DFT results

1. Ga3AlP4 in C2221: r2SCAN unit cell dimension a 10.92 Å, b-axis length 10.92 Å, cell length c 5.459 Å
2. 1T-PdTe$_2$: MS1 electronic density of states near the Fermi level (within about 0.4 eV) 0.467 states/eV per atom
3. CoAg$_2$Cu intermetallic in R3m, (11$\bar{2}$0) surface, d$_{slab}$ = 6.8 Å: PBEsol surface energy per unit area 1.30 J m-2
4. Rh2NiInB in P4/mmm: PBEsol electronic density of states near the Fermi level (within about 0.4 eV) 0.392 states/eV per atom
5. VGeO$_4$(110) slab in I4$_1$md, d$_{slab}$ = 4.4 Å: HSE06 maximum local spin moment 0.999 Bohr magnetons
6. MnCu$_2$Zn$_6$ intermetallic in C2/m: HSE12 (remark: not the ground state) theoretical band-gap energy 0.00 eV
7. Hf3Ta2NbC6 in P-1, B substituting for C (next to 3 Hf, 2 Nb and 1 Ta), 1 in 12: PBEsol electronic density of states near the Fermi level (within about 0.4 eV) 0.274 states/eV per atom
8. Ca$_2$LaIr intermetallic in Pnma, (001) surface, d$_{slab}$ = 9.8 Å: r2SCAN vacuum work function 2.66 eV
9. CuNpPO in P4/nmm, neutral Np-site vacancy, pure-element reservoirs, 32-atom supercell: vdW-DF2 (remark: doubtful: it includes the strain energy of another functional's geometry) formation enthalpy 5.02 eV
10. 2H-YCuO2 in P63/mmc, Ge substituting for Cu, 1 in 8: PBEsol total spin moment per cell 0.975 Bohr magnetons, maximum local spin moment 0.111 Bohr magnetons
11. Mo$_2$SrSi$_2$C in P4/mmm, N on the C site, on 1 of 4 sublattice sites: HSE06 energy of substitution -0.93 eV
12. CdNa$_2$SiSe$_4$ in I$\bar{4}$2m: LDA electron effective mass 0.18 m_e
13. YAuAgIn intermetallic in F$\bar{4}$3m, (110) surface, d$_{slab}$ = 9.7 Å: PBEsol surface energy per unit area 1.14 J m-2
14. Zr$_4$CN$_3$(11$\bar{2}$0) slab in P$\bar{3}$m1, d$_{slab}$ = 8.0 Å: HISS electronic density of states near the Fermi level (within about 0.2 eV) 0.429 states/eV per atom
15. Ga$_2$Hf$_8$C$_3$N$_3$ in P$\bar{3}$m1, neutral Hf-site vacancy (next to 3 N), cell size N$_{atoms}$ = 48: BLYP electronic density of states near the Fermi level (within about 0.4 eV) 0.261 states/eV per atom
16. yttrium platinum aluminum silicide Y$_3$PtAl$_3$Si$_2$ in P$\bar{6}$2m: HSE06 theoretical band-gap energy 0.00 eV
17. TiHf2NbO8 in Cmmm, neutral Li interstitial, 24-atom cell: HSE06 theoretical largest energy gap near the Fermi level 2.530 eV, theoretical energy separation between the highest filled and lowest empty states 0.000 eV, total spin moment per cell 3 Bohr magnetons, maximum local spin moment 0.578 Bohr magnetons
18. hafnium platinum silicide HfPtSi in P2$_1$/m, (010) surface, d$_{slab}$ = 5.8 Å: r2SCAN electronic density of states near the Fermi level (within about 0.2 eV) 0.540 states/eV per atom
19. hafnium tin sulfide HfSnS$_4$ in C2/c, sheet, 1 monolayer: rVV10 electron effective mass 0.51 m_e
20. wurtzite CdSe in P6$_3$mc, Cu on the Cd site, on 1 of 18 sublattice sites: r2SCAN energy of substitution 1.83 eV
21. barium thorium sulfide Ba$_2$ThS$_6$ in P4$_2$/nmc: r2SCAN volume per atom 27.4 Å^3/atom; vs experiment: volume 26.68 Å³/atom (100 K, diffraction)
22. lutetium copper arsenide LuCuAs$_2$ in P4/nmm, Mn on the Cu site, on 1 of 8 sublattice sites: PBEsol electronic density of states near the Fermi level (within about 0.4 eV) 0.251 states/eV per atom, electron spin polarization in an energy window around E$_F$ 5.16 %, total spin moment per cell 4.257 Bohr magnetons, maximum local spin moment 3.332 Bohr magnetons
23. WCoBa2O6 in #225: r2SCAN electronic density of states near the Fermi level (within about 0.4 eV) 0.341 states/eV per atom, electron spin polarization in an energy window around E$_F$ -99.94 %, maximum local spin moment 2.692 Bohr magnetons; vs experiment: ordered moment 2 μB (cubic double perovskite, rock-salt ordered, powder, for Co, 2 K, neutron diffraction)
24. SrP2 in P21/c, (001) surface, 8.9 Å film: HSE06 (remark: doubtful: the cells may differ in a second way, such as a distortion that only some of them made, so their differences needn't come from the stated change) theoretical minimum direct band gap 0.929 eV; vs experiment: bulk SrP2 (P21/c): smallest direct gap 1.5 eV (UV-vis spectroscopy)
25. Y$_3$PdZn$_2$ intermetallic in P4/mmm, (110) surface, d$_{slab}$ = 7.5 Å: optB88-vdW (remark: doubtful) electronic density of states near the Fermi level (within about 0.2 eV) 0.954 states/eV per atom
26. MnIr3 in P63/mmc: PBEsol (remark: not the ground state) elastic constant C$_{13}$ 189.9 GPa, elastic constant C$_{33}$ 591.1 GPa, elastic constant C$_{44}$ 123.0 GPa, maximum local spin moment 1.918 Bohr magnetons, VRH Poisson's ratio 0.279, longitudinal wave velocity of the polycrystalline aggregate 5.228 km/s
27. L12 Co$_3$V(111) slab, d$_{slab}$ = 4.0 Å: PBEsol+SOC (remark: doubtful) vacuum work function 5.18 eV
28. strontium zinc silicide Sr$_4$Zn$_3$Si in Pmm2: r2SCAN unit cell dimension a 4.405 Å, b-axis length 4.675 Å, cell length c 11.91 Å
29. magnesium copper phosphide MgCuP in F$\bar{4}$3m, (110) surface, d$_{slab}$ = 6.1 Å: LDA (remark: doubtful: the gap is so narrow that the bands may be crossed or inverted) theoretical band-gap energy 0.04 eV
30. Hf$_2$Ti$_3$Rh intermetallic in R$\bar{3}$m, neutral Ti-site vacancy, cell size N$_{atoms}$ = 24: r2SCAN electronic density of states near the Fermi level (within about 0.4 eV) 1.187 states/eV per atom
31. Pd$_2$AuBi$_4$ intermetallic in R$\bar{3}$m, (10$\bar{1}$1) surface, d$_{slab}$ = 3.9 Å: mBEEF electronic density of states near the Fermi level (within about 0.2 eV) 0.171 states/eV per atom
32. calcium manganese fluoride CaMnF$_6$ in C2/m, (100) surface, d$_{slab}$ = 3.9 Å: r2SCAN theoretical band-gap energy 2.73 eV